Computed values

GGA-PBEsol run on SrNb2C2 (space group P2/m), +2% biaxial strain in the (010) plane, other dimensions held finished: theoretical E_gap = 0.00 eV
WC run on HfTi3O8 (space group C2/m), +4.5% biaxial strain in the (100) plane, other dimensions held finished: theoretical E_gap = 1.70 eV
GGA-PBEsol run on Sc3AlO6 (space group Pm) finished: theoretical E_gap = 2.52 eV
HSE run on SbTe4 (space group P4/mcc) finished: theoretical E_gap = 0.00 eV
HSE run on KTlCl2 (space group P-3m1) finished: theoretical E_gap = 4.51 eV
GGA-PBEsol run on WPt2Te6 (space group C2/m) finished: theoretical E_gap = 0.00 eV
DFT-LDA run on Al4SbAs2P (space group P-42m) finished: theoretical E_gap = 0.63 eV
vdW-DF-C09 run on ordered W0.25Mo0.75S2 (space group Cm), +1% uniaxial strain along [001] finished: theoretical E_gap = 0.76 eV
DFT-LDA run on SrSnO3 (strontium stannate) (space group Pm-3m), on the lattice of SrRuO3 finished: theoretical E_gap = 2.57 eV [measured: unstrained SrSnO3 (perovskite, Pnma): optical gap = 4.06 eV]
PBE+U run on SnGeTi2O8 (space group Pmmm), +1.6% uniaxial strain along [001], other dimensions held finished: theoretical E_gap = 1.69 eV
r²SCAN run on Ag4Te3 (space group R-3m) finished: theoretical E_gap = 0.00 eV
HSE06@PBE run on Ga4TeSe3 (space group P-3m1), P-3m1 order with 0% unlike pairs finished: theoretical E_gap = 1.18 eV
DFT-LDA run on NbMo2CrN4 (space group P2/m) finished: theoretical E_gap = 0.00 eV
GGA-PBEsol run on W2N (space group P-31m), +2% biaxial strain in the (0001) plane, other dimensions held finished: theoretical E_gap = 0.00 eV
rev-vdW-DF2 run on Ga2InB3N6 (space group R3), at 3 GPa finished: theoretical E_gap = 1.79 eV
GGA-PBEsol run on Pd3Cu (space group Cmmm), +0.8% biaxial strain in the (001) plane finished: theoretical E_gap = 0.00 eV
HSE06@PBE run on ordered WSe0.5Te1.5, 2D sheet finished: theoretical E_gap = 1.68 eV
DFT-LDA run on InAlPAs (space group P3m1) finished: theoretical E_gap = 0.85 eV
HSE06@PBE run on BiSbSe3 (space group Pnma), -2% uniaxial strain along [010] finished: theoretical E_gap = 1.13 eV
HSE06@PBE run on wurtzite gallium(III) phosphide (space group P6_3mc), -1.5% biaxial strain in the (0001) plane finished: theoretical E_gap = 2.06 eV [measured: GaP (P63mc): band gap = 2.19 eV (nanostructure, film, 10 K, photoluminescence excitation)]
GLLB-SC run on wurtzite ZnSe (space group P63mc), +1.5% biaxial strain in the (0001) plane finished: theoretical E_gap = 2.05 eV [measured: unstrained ZnSe (wurtzite, P63mc): band gap = 2.8 eV (0 K, direct)]
HSE run on Sn2SeTe (space group P21/m) finished: theoretical E_gap = 0.88 eV
SCAN run on SrCaHf2O6 (space group P4/mmm) finished: theoretical E_gap = 4.23 eV
HSE run on Mo2S2SeTe (space group P3m1) finished: theoretical E_gap = 0.58 eV